Simulation summary

| Formula | Symmetry | System | Method | Remark | Highest Γ-point phonon frequency [cm⁻¹] | experiment |
|---|---|---|---|---|---|---|
| MgBeZn4S6 | No. 156 | - | PBEsol | without LO-TO splitting | 601 | - |
| LaInC | No. 129 | - | PBEsol | without LO-TO splitting | 505 | - |
| FrAsN2 | No. 227 | - | LDA+SOC | without LO-TO splitting | 1088 | - |
| TaMo4 | No. 87 | (001) plane strained biaxially by +2.4% | HSE06 | without LO-TO splitting | 252 | - |
| Sn2Te3 | P-3m1 | - | rVV10 | without LO-TO splitting | 149 | - |
| H2AlI5 | No. 1 | - | HSE06+D3 | without LO-TO splitting | 2196 | - |
| wurtzite CdTe | No. 186 | +1% strain along the [0001] axis, no transverse cell relaxation | r2SCAN | without LO-TO splitting | 138 | unstrained CdTe (F-43m): highest zone-centre phonon = 141 cm⁻¹ (Raman scattering) |
| Hf2RhCu3 | No. 99 | under an applied pressure of 8 GPa | r2SCAN | without LO-TO splitting | 221 | - |
| BaLaCuO4 | I4mm | - | r2SCAN | without LO-TO splitting | 561 | - |
| V3PtN | No. 221 | - | BEEF-vdW | without LO-TO splitting | 696 | - |
| Au4SnSb | No. 12 | - | r2SCAN | without LO-TO splitting | 120 | - |
| Ag2SiTe3 | No. 15 | - | PET-OMat-S (machine-learned potential) | without LO-TO splitting | 344 | - |
| Au4Co3 | I4/mmm | - | r2SCAN | doubtful: it relaxed to a cell whose proportions differ from the given one's by over 8%; without LO-TO splitting | 267 | - |
| Sc4IrZn3 | P4/mmm | - | HSE06 | without LO-TO splitting | 265 | - |
| CuC2N3 | Cmcm | - | r2SCAN+D3(BJ) | without LO-TO splitting | 2404 | highest zone-centre phonon = 2294 cm⁻¹ (powder, Raman and infrared spectroscopy) |
| wurtzite ZnTe | P63mc | +3% biaxial strain in the (11-20) plane, other dimensions held | r2SCAN | without LO-TO splitting | 163 | unstrained ZnTe (zinc blende, F-43m): highest zone-centre phonon = 177 cm⁻¹ (single crystal, 300 K, off-resonance Raman) |
| CuCd2InSe4 | Cm | - | r2SCAN | without LO-TO splitting | 205 | - |
| LiAgPbF6 | No. 149 | - | HSE06 | without LO-TO splitting | 500 | - |
| W4SeTe7 | No. 8 | +1.6% strain applied along the [001] axis | rVV10 | without LO-TO splitting | 244 | - |
| InAl4P5 | I-4m2 | - | r2SCAN+D3(BJ) | without LO-TO splitting | 479 | - |
| KInCl4 | I-4 | - | r2SCAN | without LO-TO splitting | 325 | - |
| HgZn4Se2Te3 | No. 160 | - | PET-MAD-S 1.6+D3(BJ) (machine-learned potential) | without LO-TO splitting | 233 | - |
| Mn3FeNi2 | P4/mmm | -1.5% biaxial strain in the (110) plane | PBEsol | without LO-TO splitting | 300 | - |
| TiZn2Si | No. 123 | +2% biaxial strain in (001), no Poisson relaxation | SOGGA | without LO-TO splitting | 318 | - |
| ScInSe2 | No. 160 | - | SevenNet-l3i5 (machine-learned potential) | without LO-TO splitting | 234 | - |
| WRuIr2 | No. 119 | using the WRuNi2 cell parameters | PBEsol | without LO-TO splitting | 256 | - |
| In4PAs2Sb | I-4 | - | GFN1-xTB (tight binding) | without LO-TO splitting | 317 | - |
| HfSnGe2O8 | No. 47 | - | PET-MAD-S 1.6 (machine-learned potential) | without LO-TO splitting | 830 | - |
| SrCoF6 | No. 166 | - | PBEsol | doubtful; without LO-TO splitting | 614 | - |
| YBiV2O8 | I-4m2 | - | r2SCAN+D3(BJ)-ATM | without LO-TO splitting | 898 | - |
| ZrMo2NbN4 | No. 123 | - | PBEsol | without LO-TO splitting | 584 | - |
| FeGa2Te4 | No. 111 | -1.2% strain applied along the [001] axis | r2SCAN | not the ground state; without LO-TO splitting | 227 | - |